Compound & Symmetry & Case & Functional & Remark & Volume [Å³ per atom] & experiment \\
\hline
Ca6Cd2N & Fm-3m, #225 & -0.5% equibiaxial strain in (111) & MACE-MPA-0 (machine-learned potential) & - & 29 & - \\
C8H8OSe2 & P-1 & - & rVV10 & - & 11 & - \\
K2NiF4-type calcium orthogermanate & - & uniaxial strain ε = +1.5% along [110] & PET-OMAD-S+D3(BJ) (machine-learned potential) & - & 11 & unstrained Ca2GeO4 (Pnma): volume = 14.46 Å³/atom (295 K, diffraction) \\
CuGe4Lu2Rh & Amm2, #38 & uniaxial strain ε = -3% along [010] & MACE-MPA-0 (machine-learned potential) & - & 18 & - \\
GaInO6Sc2 & R-3, #148 & 33% unlike-species pairs, R-3 ordering & DFT-PBEsol & - & 12 & - \\
monoclinic indium niobate & - & - & DFT-r2SCAN & - & 12 & volume = 11.96 Å³/atom (diffraction) \\
Se2SrTe & P4mm, #99 & - & DFT-r2SCAN & - & 29 & - \\
Cd4SSe2Te & Amm2 & - & DFT-PBEsol & - & 29 & - \\
Cu2Rb2STe & Amm2, #38 & - & PET-OMAD-S (machine-learned potential) & - & 33 & - \\
PtS2O8 & C2/m & - & rev-vdW-DF2 & - & 13 & - \\
F7FeK2Mn & Imma, #74 & - & PBE+U & - & 16 & - \\
Ge2Si & P63/mmc & - & SevenNet-0 (machine-learned potential) & - & 18 & - \\
CrMo2NNi & P4/mmm, #123 & - & MACE-MPA-0 (machine-learned potential) & - & 12 & - \\
Mn4Co5 & I4/mmm & +2.4% uniaxial strain along [100] & DFT-PBEsol & - & 11 & - \\
CMn2 & C2/m, #12 & parallel spin alignment & DFT-r2SCAN & doubtful & 10 & - \\
HfMn2Ni9 & P4/mmm, #123 & uniaxial strain ε = +1.5% along [100] & DFT-PBEsol & - & 11 & - \\